Simulation summary

[DD-RSH-CAM with spin-orbit coupling] Cu3Be2B3Te8 [P-4]: theoretical bandgap energy = 1.59 eV
[HSE06] KBaZrTaO6 [P4/nmm]: theoretical bandgap energy = 4.21 eV
[r2SCAN+rVV10] CsNaZnGeP4 [I-4]: theoretical bandgap energy = 1.95 eV
[HSE06] Be8Se9 [Cm]: theoretical bandgap energy = 0.77 eV
[r²SCAN] MnFe3Co2Si2 [R3m]: theoretical bandgap energy = 0.00 eV
[HSE06] HfZrO4 [I41/a]: theoretical bandgap energy = 5.98 eV
[HSE06] Tm2GeO5 [C2/c] (remark: 4f levels left out): theoretical bandgap energy = 5.75 eV
[PBEsol] ZrTa2SnC2 [R3m]: theoretical bandgap energy = 0.00 eV
[HSE06] Dy2Mo3O12 [P-421m] (remark: 4f levels left out): theoretical bandgap energy = 5.02 eV
[HSE06] Ga7GeTcSi7O28 [P1]: theoretical bandgap energy = 3.20 eV
[r²SCAN] La2Ni2Se [P63/mmc]: theoretical bandgap energy = 0.00 eV
[HSE06] SrCuSF [P4/nmm]: theoretical bandgap energy = 2.89 eV [experimental value: band gap = 3.1 eV]
[G0W0 with spin-orbit coupling] monoclinic Bi4Ti3O12: theoretical bandgap energy = 3.89 eV [experimental value: Bi4Ti3O12 (phase not stated): band gap = 2.9 eV]
[HSE06] GdSb12As10PTe36 [Cm]: theoretical bandgap energy = 0.60 eV
[DD-RSH-CAM] CO2 phase I: theoretical bandgap energy = 12.47 eV
[HSE06] Ta3SbO9 [Pnma]: theoretical bandgap energy = 3.41 eV
[r²SCAN] Y2NiZn [Amm2]: theoretical bandgap energy = 0.00 eV
[HSE06] Cs3Sc2Br9 [P63/mmc]: theoretical bandgap energy = 4.34 eV
[r²SCAN] Th4Co17Ir3 [P-62m]: theoretical bandgap energy = 0.00 eV
[HSE06] BaYCuSe3 [Cmcm]: theoretical bandgap energy = 1.81 eV
[r²SCAN] ordered Ta0.5Nb0.5Ru3 [Fm-3m]: theoretical bandgap energy = 0.00 eV
[HSE06] ZnGa2GeN4 [P-42m]: theoretical bandgap energy = 2.68 eV [experimental value: ZnGa2GeN4 (alloy, P63mc): band gap = 3.02 eV]
[HSE06] K2HfZr3N6 [Amm2]: theoretical bandgap energy = 2.24 eV
[HSE06] KBa4LaIn4O12 [Cmmm]: theoretical bandgap energy = 2.25 eV
[HSE06] K12Hg2AsTe5 [R-3m]: theoretical bandgap energy = 1.29 eV
[HSE06] CdAl4P4Se [R3m]: theoretical bandgap energy = 2.26 eV
[evGW0] K3BiO [Cm]: theoretical bandgap energy = 1.74 eV
[G0W0 with spin-orbit coupling] BaAl2SiO6 [R32]: theoretical bandgap energy = 7.45 eV
[HSE06] Li3LaPt2In2 [R-3m]: theoretical bandgap energy = 0.00 eV
[r²SCAN] ZrNi4As2 [P42/mnm]: theoretical bandgap energy = 0.00 eV
[DD-r2SCANH with spin-orbit coupling] Ac3AlSe6 [Cmc21]: theoretical bandgap energy = 3.40 eV
[PBEsol] YbRh2Ge2 [P4/nmm]: theoretical bandgap energy = 0.00 eV